First-principles data

Q: What does PBE give for γ-AgI?
A: The volume is 37 Å³ per atom.
In the lab, it shows a volume of 34.31 Å³/atom (diffraction).